DFT results

Sn₂Pb₅Si (R3m) by PET-OMAD-S (machine-learned potential) → wavenumber of the lowest-lying optical phonon at the Brillouin zone centre (negative if imaginary) 15.31 1/cm
Cd₂PCl (R3m) by PBE+D3(BJ) → cell volume per atom 27.9 Å3/atom
ordered GeS₀.₂₅Te₀.₇₅ (Pm), biaxially strained by +4.5% in the (010) plane, cell otherwise fixed by rev-vdW-DF2 (remark: doubtful) → strain energy per atom 19.43 meV per atom
Ag2ZnSiSe4 (I-4) by DFT (PBEsol) → computed band gap E_g 0.78 eV
SbInSeTe₂, nanosheet, constrained to the SbBiSeTe₂ lattice by DFT (PBE) (remark: doubtful) → conduction band minimum below the vacuum level 4.44 eV
NbBSi2 (R3m), +1.5% biaxial strain in the (0001) plane by DFT (PBEsol) → DOS within ~0.2 eV of E_F 0.454 states/eV per atom, Fermi-surface average of v_F 4.994 10⁵ m/s, strain energy per atom 5.013 meV per atom, mean in-plane normal stress in the tension-positive convention 3.971 GPa
NaZnGa₈ (C2/m) by DFT-LDA → computed band gap E_g 0.00 eV
ordered Cd₀.₅Zn₀.₅S (P6₃mc), +2% (101̄0) biaxial strain by PBE0@PBE → computed E_g (direct) 2.971 eV
W3NbS4Te4 (Pm), +1.2% biaxial strain in the (010) plane by r2SCAN+D3(BJ) → lattice parameter a 6.205 Å, cell parameter along the b axis 3.270 Å, unit cell dimension c 13.52 Å, ρ 7.766 g/cm^3, average nearest-neighbor distance ⟨d_NN⟩ 2.539 Å, minimum first-shell coordination distance d_min of Nb 2.423 Å
body-centered cubic Ir by DFT (PBEsol) → ρ 21.84 g/cm^3, average nearest-neighbor distance ⟨d_NN⟩ 2.668 Å, lattice parameter a 3.080 Å, minimum pair distance r_min around Ir sites 2.668 Å; vs measured: Ir (cubic, Fm-3m): density = 22.5 g/cm³
VMnFe₄ (P6̄m2), +3% (0001) biaxial strain by MACE-MPA-0 (machine-learned potential) → strain energy per atom 17.41 meV per atom, mean in-plane normal stress in the tension-positive convention 7.396 GPa
GaTaAs₂I₂ (Pm), at 1 GPa by r2SCAN meta-GGA (remark: doubtful: so small a gap may close between the k-points) → computed band gap E_g 0.08 eV
BiTaO4 (I41/amd), -3% uniaxial strain along [001], other dimensions held by DFT (PBEsol) → average nearest-neighbor distance ⟨d_NN⟩ 1.930 Å, minimum first-shell coordination distance d_min of O 1.846 Å, longest O–X distance (X = first-shell neighbor) 1.846 Å
ordered Cd₀.₅Zn₀.₅Se (R3m) by PBE0@PBE → computed band gap E_g 2.29 eV; vs measured: Cd0.5Zn0.5Se (alloy, F-43m): band gap = 2.1 eV (experimental value quoted from Adachi's 2009 compilation)
ordered In₀.₇₅Ga₀.₂₅Se₀.₇₅S₀.₂₅, nanosheet, in-plane strain: +2.4%, biaxial by r2SCAN meta-GGA → m_e* 0.19 m_e
TiCo₆Ge₃Si₃ (P3m1) by DFT (PBE) → heat of formation -0.40 eV atom⁻¹
Ti2Cl3Br3, sheet, +0.5% biaxial strain in its plane by DFT (PBEsol) → average nearest-neighbor distance ⟨d_NN⟩ 2.436 Å, geometric thickness (center to center of the outermost atoms) 3.047 Å, minimum first-shell coordination distance d_min of Ti 2.364 Å, longest Ti–X distance (X = first-shell neighbor) 2.584 Å
SnSi₁₁ (R3), +1.5% (0001) biaxial strain by SevenNet-l3i5 (machine-learned potential) → cell volume per atom 21.9 Å3/atom
TiGeO4 (Pnc2), on the lattice of SnGeO4 by DFT (PBE) → wavenumber of the lowest-lying optical phonon at the Brillouin zone centre (negative if imaginary) 95.57 1/cm, mean electronic dielectric constant ε_∞ 6.422, static refractive index n(0) averaged over directions 2.534
TiS2 (P-3m1), +1% biaxial strain in the (0001) plane by PBE+D3(BJ) (remark: without LO-TO splitting) → ω_max(Γ) 374 1/cm
B2 TiRu (Pm3̄m), +1.2% (111) biaxial strain by MACE-MPA-0 (machine-learned potential) → wavenumber of the lowest-lying optical phonon at the Brillouin zone centre (negative if imaginary) 197.8 1/cm
CuBiSCl₂ (Cmcm), +1% uniaxial strain parallel to [100] by DFT-LDA (remark: doubtful) → hole effective mass m_h* harmonically averaged over directions 1.018 m_e
Sb₄Ga₂Se₆Te₃, nanosheet, in-plane strain: +1%, biaxial by DFT (PBE) → strain energy per atom 0.561 meV per atom, mean in-plane 2D stress (positive = tensile) 0.407 N/m
ordered CsSnCl₁.₅Br₁.₅ (P4mm) by DFT-LDA → m_e* 0.39 m_e